DFT results

crystal & space group & case & functional & remark & result & lab value \\
\hline
Y$_7$Zr$_8$TaN$_{16}$ & P-1 & - & r2SCAN & - & density 7.07 g/cm³; energy above competing phases 36 meV/atom; cohesive energy 6.87 eV/atom; states at Fermi level 0.25 per eV per atom & - \\
NaZnAs & P4/nmm & - & r2SCAN & - & volume 20 Å³ per atom & - \\
Sc$_3$Se$_4$ & Cmmm & - & r2SCAN+rVV10 & - & volume 22 Å³ per atom & - \\
La2InO2 & I4/mmm & - & PBEsol & - & bulk modulus 55 GPa & - \\
inverse spinel FeGa$_2$O$_4$ & Imma & - & r2SCAN+U & - & volume 10 Å³ per atom & - \\
Ti$_4$V$_3$ & P2$_1$/m & - & r2SCAN & - & volume 16 Å³ per atom & - \\
ScTi2Sn & Cmcm & no spin & r2SCAN+rVV10 & - & volume 19 Å³ per atom & - \\
SrAg$_8$In$_4$ & I4/mmm & (101) slab & r2SCAN & on the first side of (101), next to In and Sr & barrier to splitting adsorbed H2 in r2SCAN 0.62 eV; barrier to splitting gaseous H2 in r2SCAN 0.522 eV; transition-state energy for splitting H2 in r2SCAN 0.52 eV & - \\
strontium orthoarsenate (Sr$_3$(AsO$_4$)$_2$) & R-3m & - & HSE06 & - & calculated band gap 6.2 eV & - \\
HfTi$_5$N$_6$ & C2/m & (10-1) slab & r2SCAN & - & work function 2.6 eV & - \\
ordered ZnGe$_{0.5}$Si$_{0.5}$P$_2$ & I-4 & Sb substituting for Si & the study of a defect (r2SCAN, against HSE06's band edges) & - & defect's formation energy in mid-gap, under the growth that favours it 1.24 eV; defect's formation energy in mid-gap on its cheapest site, under the growth that favours it 1.24 eV & - \\
La3Cr2N6 & I4/mmm & - & PBEsol & - & volume 13 Å³ per atom & - \\
TaNb$_6$In & Pm-3 & - & r2SCAN & - & bulk modulus 174 GPa & - \\
PuCu$_5$Al$_7$ & Imm2 & - & r2SCAN & - & largest atomic moment 4.91 μB; magnetisation 0.00 T; size of the spin polarisation at Fermi level 0.00 %; lead of parallel spins over the best other order -42 meV per magnetic atom & - \\
YBi$_3$O$_6$ & R-3 & (14-50) slab & r2SCAN & - & surface energy 0.4 J/m² & - \\
Ca$_4$MgFe$_8$O$_{17}$ & P1 & (1-10) slab & r2SCAN+U+rVV10 & - & surface energy 1.4 J/m² & - \\
HfTa$_3$Ga$_2$ & Fmm2 & (113) slab & r2SCAN & - & surface energy 2.5 J/m² & - \\
Ba(BF4)F & Pmn21 & - & r2SCAN & - & volume 14 Å³ per atom & - \\
Cu$_2$ZnSnSeS$_3$ & Cm & - & the study of doping limits (r2SCAN, against HSE06's band edges) & - & n-type doping limit below the conduction-band bottom 0.39 eV; p-type doping limit above the valence-band top 0.08 eV & - \\
Li2SrGeTe4 & I-42m & - & r2SCAN+rVV10 & - & calculated band gap 0.3 eV & - \\
ordered HgGe$_{0.5}$Si$_{0.5}$As$_2$ & I-4 & - & the study of doping limits (r2SCAN+rVV10, against HSE06's band edges) & - & n-type doping limit below the conduction-band bottom -0.49 eV; p-type doping limit above the valence-band top -0.21 eV & - \\
Sr$_6$Si$_2$O & P2$_1$/c & interstitial As & the study of a defect (r2SCAN, against HSE06's band edges) & - & defect's formation energy in mid-gap, under the growth that favours it 0.64 eV; interstitial's formation energy in mid-gap, from its element -2.82 eV & - \\
Pb$_{16}$CuZr$_{12}$Ti$_3$O$_{48}$ & P1 & (010) slab & r2SCAN & - & surface energy 1.1 J/m² & - \\
LaLuO3 & Pnma & - & DD-RSH-CAM with spin-orbit coupling & - & calculated band gap 7.6 eV & optical gap 5.6 eV (at an unstated temperature, on a single crystal) \\